DFT results

## GaS (R-3m), Cu substituting for Ga, 1 in 14
DD-r2SCANH results
calculated largest energy gap near the Fermi level: 1.530 eV
calculated energy gap between occupied and unoccupied states: 1.286 eV
experiment: GaS (3-layer polytype, R-3m): band gap 2.55 eV (film, room-temperature photoluminescence)

## alpha-GeSe
r2SCAN0 results
calculated largest energy gap near the Fermi level: 2.250 eV
calculated energy gap between occupied and unoccupied states: 2.250 eV
experiment: band gap 1.16 eV (orthorhombic)

## tetragonal Hg2ZnTe3 (I-4m2, No. 119)
HSE06 results
calculated largest energy gap near the Fermi level: 0.515 eV
calculated energy gap between occupied and unoccupied states: 0.515 eV

## Hf3TiO8 (Pm), P substituting for O (site 4 of 8), 1 in 32
HISS results
remark: doubtful: the cell isn't fully relaxed
calculated largest energy gap near the Fermi level: 1.267 eV
calculated energy gap between occupied and unoccupied states: 1.267 eV
M_tot per cell: 1 μ_B
maximum site-projected spin moment: 0.370 μ_B

## cubic Cs2NaTlF6 (Fm-3m, No. 225), Tl-site Au (Au_Tl), 1/4 substitution
r2SCAN results
calculated largest energy gap near the Fermi level: 2.050 eV
calculated energy gap between occupied and unoccupied states: 1.637 eV

## wolframite-type ScTaO4, Sc-site K (K_Sc), 1/8 substitution
r2SCAN results
calculated largest energy gap near the Fermi level: 3.333 eV
calculated energy gap between occupied and unoccupied states: 1.038 eV

## tetragonal ordered Ba0.5Sr0.5AgTeF (P4mm, No. 99), Te-site Se (Se_Te) (site 2 of 2), 1/8 substitution
r2SCAN+D3(BJ)-ATM results
calculated largest energy gap near the Fermi level: 1.847 eV
calculated energy gap between occupied and unoccupied states: 1.847 eV

## monoclinic ZnS (Cm, No. 8)
DD-r2SCANH results
calculated largest energy gap near the Fermi level: 3.960 eV
calculated energy gap between occupied and unoccupied states: 3.960 eV
experiment: ZnS (phase not stated): band gap 3.6 eV (300 K)

## triclinic AlSeO4F (P-1, No. 2), neutral Al-on-Se antisite (Al_Se), 28-atom simulation cell
HSE06 results
calculated largest energy gap near the Fermi level: 2.326 eV
calculated energy gap between occupied and unoccupied states: 1.449 eV
M_tot per cell: 3 μ_B
maximum site-projected spin moment: 0.696 μ_B

## β-Y2Si2O7 (C2/m, No. 12), Si-site Mo (Mo_Si), 1/6 substitution
vdW-DF-C09 results
remark: doubtful
calculated largest energy gap near the Fermi level: 3.076 eV

## Sn2O3, Sn-site Sb (Sb_Sn) (6-fold site) in a sheet, 1/12 substitution
HSE06 results
calculated largest energy gap near the Fermi level: 1.204 eV
calculated energy gap between occupied and unoccupied states: 1.037 eV
M_tot per cell: 1 μ_B
maximum site-projected spin moment: 0.189 μ_B

## NaInSeTe (Cc), Sb substituting for Te, 1 in 8
HSE06 results
remark: doubtful
calculated largest energy gap near the Fermi level: 1.170 eV

## monoclinic Cd2MnSbO6 (C2/m, No. 12), Cd-site Bi (Bi_Cd), 1/8 substitution
r2SCAN results
remark: not the ground state
calculated largest energy gap near the Fermi level: 0.573 eV
calculated energy gap between occupied and unoccupied states: 0.000 eV

## cubic BP, B-site In (In_B), 1/27 substitution
r2SCAN results
calculated largest energy gap near the Fermi level: 1.133 eV
calculated energy gap between occupied and unoccupied states: 1.133 eV
experiment: undoped BP (F-43m): band gap 2.0 eV (298 K)

## monoclinic ordered Mg0.125Zn0.875S0.125Se0.875 (Cm, No. 8), neutral S self-interstitial (S_i), 32-atom simulation cell
PBEsol results
calculated largest energy gap near the Fermi level: 1.234 eV
calculated energy gap between occupied and unoccupied states: 1.234 eV

## BaCuAs (I41md), Sb substituting for As, 1 in 10
HSE06 results
calculated largest energy gap near the Fermi level: 0.706 eV
calculated energy gap between occupied and unoccupied states: 0.706 eV